[B3LYP] barium manganese arsenide (BaMn2As2) in No. 139: Debye temperature TD = 229 K; vs experiment: Debye temperature 246 K (tetragonal ThCr2Si2-type, calorimetric, low-temperature heat capacity)
[r2SCAN0] tetragonal thallium monoselenide: Debye temperature TD = 141 K; vs experiment: Debye temperature 180 K (tetragonal)
[PBE0] α-zinc phosphide: Debye temperature TD = 364 K; vs experiment: Debye temperature 369 K (tetragonal, 160 K)
[B3LYP] YAB (yttrium aluminum borate): Debye temperature TD = 791 K; vs experiment: Debye temperature 820 K (calorimetric, approximate value, from 1.5-25 K data, specific heat)
[PBE0] chalcopyrite zinc germanium arsenide in No. 122: Debye temperature TD = 337 K; vs experiment: Debye temperature 263 K (from elastic constants)
[HSE06+D3] hexagonal tantalum diboride: Debye temperature TD = 697 K; vs experiment: Debye temperature 545 K
[B3LYP] diamond-cubic Ge in Fd-3m: Debye temperature TD = 367 K; vs experiment: Debye temperature 378 K (diamond cubic, calorimetric, from low-temperature heat capacity)
[PBE0] hexagonal Sc3In: Debye temperature TD = 356 K; vs experiment: Debye temperature 343 K (from elastic constants, sound velocity)
[HSEsol] rubidium graphite (RbC8) in No. 70: Debye temperature TD = 770 K; vs experiment: Debye temperature 361.9 K (calorimetric, low-temperature calorimetry)
[HSE06+D3] YNiSi3 in No. 65: Debye temperature TD = 610 K; vs experiment: Debye temperature 466 K (orthorhombic Cmmm, single crystal, calorimetric, thermal relaxation calorimetry)
[DFT-HSE06] Ta in Im-3m: Debye temperature TD = 260 K; vs experiment: Debye temperature 240 K (bcc)
[HSEsol] hexagonal tungsten carbide in No. 187: Debye temperature TD = 688 K; vs experiment: Debye temperature 493 K (hexagonal, calorimetric, computed per mole of metal atoms only, low-temperature specific heat)
[B3LYP] Ca3Al2Si3O12 garnet: Debye temperature TD = 816 K; vs experiment: Debye temperature 819 K (298 K, from elastic constants)
[B3LYP] zinc-blende gallium(III) arsenide in No. 216: Debye temperature TD = 344 K; vs experiment: Debye temperature 344 K (zincblende, 300 K)
[HSEsol] CsCl-type cesium iodide: Debye temperature TD = 118 K; vs experiment: Debye temperature 101 K (calorimetric, approximate high-temperature limit)
[r2SCANh] body-centered cubic molybdenum: Debye temperature TD = 489 K; vs experiment: Debye temperature 474 K (from the elastic constants, on a single crystal)
[B3LYP] GdMnO3 in Pnma: Debye temperature TD = 463 K; vs experiment: Debye temperature 474 K (calorimetric, approximate, from low-temperature specific heat)
[r2SCANh] rhombohedral trinickel disulfide: Debye temperature TD = 465 K
[HSE06+D3] cubic Y2O3 in Ia-3: Debye temperature TD = 497 K; vs experiment: Debye temperature 465 K (cubic, single crystal)
[DFT-HSE06] epsilon-iron monosilicide in No. 198: Debye temperature TD = 651 K; vs experiment: Debye temperature 680 K (single crystal, from elastic constants, from measured low-temperature elastic constants)
[r2SCANh] matlockite-type barium chloride fluoride: Debye temperature TD = 250 K
[DFT-HSE06] B6P in R-3m: Debye temperature TD = 1404 K; vs experiment: Debye temperature 1160 K (boron carbide type, from elastic constants, sound velocities)
[r2SCANh] orthorhombic antimony sulfide: Debye temperature TD = 195 K; vs experiment: Debye temperature 310 K (orthorhombic)
[HSE06+D3] cobalt phosphorus trisulfide (CoPS3) in No. 12 (remark: D3 may have made this false; near a switch in D3): Debye temperature TD = 355 K
[HSE06+D3] Heusler LiPd2Ge in Fm-3m: Debye temperature TD = 325 K; vs experiment: Debye temperature 244 K (from the heat capacity's T³ term, on a polycrystal)
[r2SCANh] lanthanum oxysulfate (La2O2(SO4)) in No. 15: Debye temperature TD = 389 K; vs experiment: Debye temperature 360 K (powder, calorimetric, common value for Y, La and Eu compounds, +/-50 K, heat-pulse calorimetry)
[r2SCANh] EuAuSb in P63/mmc: Debye temperature TD = 203 K
[DFT-r2SCAN] Ca2CuO3 in Immm: Debye temperature TD = 570 K; vs experiment: Debye temperature 513 K (polycrystal, calorimetric, heat capacity fit)
[r2SCANh] hcp Ru in P63/mmc: Debye temperature TD = 590 K; vs experiment: Debye temperature 600 K (hexagonal)
[r2SCANh] La3Se4 in I-43d: Debye temperature TD = 205 K; vs experiment: Debye temperature 195 K (calorimetric)
[r2SCAN0] monoclinic gallium(II) telluride: Debye temperature TD = 152 K; vs experiment: Debye temperature 158 K (monoclinic)
[r2SCAN0] layered perovskite distrontium ruthenate in No. 139: Debye temperature TD = 516 K; vs experiment: Debye temperature 465 K (300 K, from elastic constants by resonant ultrasound spectroscopy)